Task: estimate the HSE06 result for Pd9AgBi2 [#123] (external pressure of 8 GPa).
Answer: calculated band gap 0.00 eV

Task: estimate the mBEEF result for K2SrCd2Te4 [#12] (-2.4% (010) biaxial strain).
Answer: calculated band gap 1.67 eV

Task: estimate the HSE06+D3(BJ) result for C18H12P4 [#2].
Answer: calculated band gap 1.25 eV

Q: What does GW (G₀W₀@r²SCAN) give for ordered AlSe0.5S0.5 [#10]?
A: The calculated band gap is 2.86 eV.

Q: What does SCAN give for SrAgAl3Ga3 [P4mm]?
A: The calculated band gap is 0.00 eV.

Task: estimate the r²SCAN result for Mo2Ag2NiAl3 [#99].
Answer: calculated band gap 0.00 eV

Q: What does HSE06+D3(BJ) give for C18H8N4Se2 [#12]?
A: The calculated band gap is 0.00 eV.

Task: estimate the HSE06 result for AsRhF6 [#148].
Answer: calculated band gap 3.32 eV

Q: What does HSE06 give for URhAl [P-62m] (+1.5% uniaxial strain along [0001])?
A: The calculated band gap is 0.00 eV.
Experimentally, unstrained URhAl (P-62m) has a band gap of 0 eV (a metal, no gap).

Q: What does HSE06 give for Ra2LaOsO6 [Fm-3m] (+2% biaxial strain in the (001) plane)?
A: The calculated band gap is 1.87 eV.

Q: What does HSE03 give for Ti2Co2Pd2GaAl [P-4m2] (on the lattice of Mn2Co2Pd2GaAl)?
A: The calculated band gap is 0.00 eV.

Task: estimate the DD-PBE0 result for alpha-CF4 [C2/c] (at 1.5 GPa).
Answer: calculated band gap 17.26 eV

Q: What does HSE06 give for Sn3Bi2Se3Te3 [#12] (+2% (010) biaxial strain)?
A: The calculated band gap is 0.00 eV.

Task: estimate the DD-r²SCANH+SOC result for Mg6Zn3HgS2Te8 [#8] (+2% biaxial (100) strain at constant perpendicular cell length).
Answer: calculated band gap 1.75 eV

Q: What does WC give for In4P2BiSb [#25]?
A: The calculated band gap is 0.00 eV.

Q: What does vdW-DF-cx+SOC give for Mn4Pd4Pt5 [#87]?
A: The calculated band gap is 0.00 eV.

Q: What does LDA give for Ruddlesden-Popper Ba2ZrO4 (shear strain of +1.5% between the [001] and [100] directions)?
A: The calculated band gap is 2.95 eV.

Q: What does HSE12 give for Zn5HgSe3Te3 [P3m1]?
A: The calculated band gap is 1.51 eV.

Task: estimate the DD-PBE0 result for Cs2TlAlCl6 [#225].
Answer: calculated band gap 6.01 eV

Task: estimate the GGA-PBEsol result for LaYTa2O8 [#3] (shear strain of +1.2% between the [010] and [001] directions).
Answer: calculated band gap 3.90 eV

Q: What does RS-DDH give for CaIrO3-type MgGeO3 (+2% (100) biaxial strain)?
A: The calculated band gap is 5.19 eV.
As measured, unstrained MgGeO3 (Pbca) has an optical gap of 5.68 eV (polycrystal, 295 K, diffuse reflectance).

Task: estimate the LDA (VWN) result for W3Pb [#223].
Answer: calculated band gap 0.00 eV

Task: estimate the vdW-DF-C09 result for Hf6RhIn2 [#189].
Answer: calculated band gap 0.00 eV

Task: estimate the HISS result for C7H3IN4 [#4].
Answer: calculated band gap 3.78 eV

Q: What does HSE06 give for MgPb3S2Se2 [#166]?
A: The calculated band gap is 0.64 eV.

Task: estimate the TPSSh result for PbZn2SeTe2 [P3m1] (at 2 GPa).
Answer: calculated band gap 0.51 eV

Task: estimate the rev-vdW-DF2 result for HfTiS3Se [#6] (+1.5% (100) biaxial strain) (remark: doubtful: the gap is so narrow that the bands may be crossed or inverted).
Answer: calculated band gap 0.11 eV

Q: What does revTPSS give for Ti4PdCu [#97]?
A: The calculated band gap is 0.00 eV.

Q: What does r²SCAN+rVV10 give for Ni3Ag3Ga2 [#47] (lattice fixed to that of Ni3Cu3Ga2)?
A: The calculated band gap is 0.00 eV.

Task: estimate the HSE06 result for Fr3KBrCl3 [Amm2].
Answer: calculated band gap 5.23 eV

Task: estimate the HSE06 result for ordered Sn0.75Ge0.25O2 [#71] (-0.8% (001) biaxial strain).
Answer: calculated band gap 3.17 eV

Task: estimate the EV93 result for Cs2LiRhF6 [#164] (-1% uniaxial strain parallel to [11-20]).
Answer: calculated band gap 2.51 eV